Calculated properties

formula & method & cell volume per atom [A^3/atom] & experiment \\
\hline
clausthalite (PbSe) & r²SCAN & 29.5 & volume = 28.67 Å³/atom (298 K, diffraction) \\